Computed values

compound, symmetry, case, measured, functional, remark, result
VMo2NbS8, "P-6m2, no. 187", -, -, PBE+D3(BJ), -, theoretical band gap 0.00 eV
SnSi5C4Ge2, "R3, no. 146", -, -, mBJ, -, theoretical smallest direct gap 1.173 eV
HfVSe2Te2, -, "sheet, on the lattice of HfTaSe2Te2", -, PBEsol, -, density of states within about 0.2 eV of the Fermi level 0.512 states/eV per atom; spin polarisation near the Fermi level 67.85 %; largest spin moment on one atom 1.377 μB
ordered GaSe0.25S0.75, "P3m1, no. 156", -, -, PBE+D3(BJ), -, mean electron mass 0.18 electron masses
iron thiogallate, -, nanosheet, -, rSCAN, not the ground state, ionization potential 4.57 eV
CrTeO6, "Pmn21, no. 31", on the lattice of MoTeO6, -, LAK, doubtful, density of states within about 0.4 eV of the Fermi level 0.393 states/eV per atom
Bi2Mg2Eu, "P-3m1, no. 164", -, "a = 4.77, c = 7.846 Å (single crystal, single-crystal X-ray diffraction at 200 K)", PBEsol, -, density 6.830 g/cm³; mean distance to the nearest neighbour 2.998 Å; lattice constant a 4.766 Å; lattice constant c 7.644 Å; mean distance from the Eu site to its 6 nearest neighbours 3.317 Å
ζ-Nb4C3, -, -, -, MACE-MPA-0 (machine-learned potential), -, energy of formation -0.53 eV per atom
Bi3Sn3Th2, "R-3m, no. 166", +3% uniaxial strain along [0001], -, r2SCAN, -, lattice constant a 6.807 Å; lattice constant c 17.31 Å; density 10.38 g/cm³; mean distance to the nearest neighbour 3.404 Å; shortest distance from Bi to its first shell of neighbours 3.404 Å; longest distance from Bi to its first shell of neighbours 3.490 Å
Ti2CaBaO6, "P4/mmm, no. 123", -, -, PBE, -, density 4.974 g/cm³; mean distance to the nearest neighbour 2.117 Å; lattice constant a 3.952 Å; lattice constant c 7.889 Å; mean distance from the Ti site to its 6 nearest neighbours 1.975 Å
ZnCd3Se2Te2, "Cm, no. 8", -, -, GLLB-SC, -, hole mass (harmonic mean over directions) 0.210 m_e
NiPS3, -, sheet, -, r2SCAN, doubtful, work function 5.20 eV
NbMoSe4, -, sheet, -, r2SCAN, -, density of states within about 0.2 eV of the Fermi level 0.584 states/eV per atom
AlSc5N6, "Cm, no. 8", on the lattice of Ga5AlN6, -, HSE06, -, theoretical band gap 2.76 eV
AlGa2Sc2N5, "R-3m, no. 166", -, -, PBEsol, -, lattice constant a 3.054 Å; lattice constant c 36.83 Å; density 5.465 g/cm³; mean distance to the nearest neighbour 2.129 Å
antiperovskite tetramanganese nitride, -, -, volume 11.57 Å³/atom (diffraction), PET-OMat-S (machine-learned potential), -, volume 10.5 Å³ per atom
rock-salt strontium monoxide, "Fm-3m, no. 225", at 10 GPa, SrO (Fm-3m) at ambient pressure: band gap 5.7 eV, B3LYP, -, theoretical band gap 5.25 eV
ZnCuH2, "P4/mmm, no. 123", -, -, PET-OMAD-S (machine-learned potential), -, elastic constant C11 128.0 GPa; elastic constant C12 133.0 GPa; elastic constant C13 53.49 GPa; elastic constant C33 204.1 GPa; elastic constant C44 -15.53 GPa
SnPb4S4Se, R3m, -, -, rev-vdW-DF2, doubtful: the result may have an error that comes from the set-up or the analysis, mean distance from the Pb site to its first shell of neighbours 2.982 Å
SnInO3Br, "Pmmm, no. 47", +1.6% biaxial strain in the (001) plane, -, PBE, doubtful, density of states within about 0.2 eV of the Fermi level 0.162 states/eV per atom
Ta2LuScO8, "P2, no. 3", -, -, HSE06, -, theoretical smallest direct gap 5.783 eV
PtHfS4, "P2/m, no. 10", -, -, LDA, -, theoretical smallest direct gap 0.790 eV
3C-carborundum, "F-43m, no. 216", -, -, Vashishta (force field), -, energy relative to the P63mc structure -9.62 meV/atom
Pb5ZrV4O15, Pmm2, -, -, PBE+U, -, largest spin moment on one atom 1.040 μB